DFT results

MgCdSeTe (space group R3m), -2% biaxial strain in the (10-10) plane
functional: HSE06
calculated smallest direct gap: 1.793 eV
energy relative to the unstrained cell: 5.431 meV/atom
mean in-plane stress, positive in tension: -1.350 GPa

MgCd4Zn3S8 (space group P3m1)
functional: CAM-B3LYP
calculated smallest direct gap: 5.152 eV

C18H16N2O4 (space group P-1), -3% (100) biaxial strain, out-of-plane dimension fixed
functional: HSE06+D3
calculated smallest direct gap: 3.592 eV
hole mass (harmonic mean over directions): 3.668 m_e

FeInRuV (space group F-43m)
functional: HSE12s
remark: doubtful
calculated smallest direct gap: 2.043 eV

S2Sc2Se (space group R-3m)
functional: r2SCAN
calculated smallest direct gap: 2.561 eV

Ba2NbO6Sc (space group Amm2)
functional: PBEsol
calculated smallest direct gap: 1.493 eV

ordered Cd0.5Zn0.5S0.5Se0.5 (space group Pmm2)
functional: PBE0
calculated smallest direct gap: 2.684 eV
measured: Cd0.5Zn0.5S0.5Se0.5 (wurtzite, P63mc): band gap 2.43 eV (film, 300 K, optical transmission)

RuO4 (space group C2/c), at 1.5 GPa
functional: HLE17
calculated smallest direct gap: 2.571 eV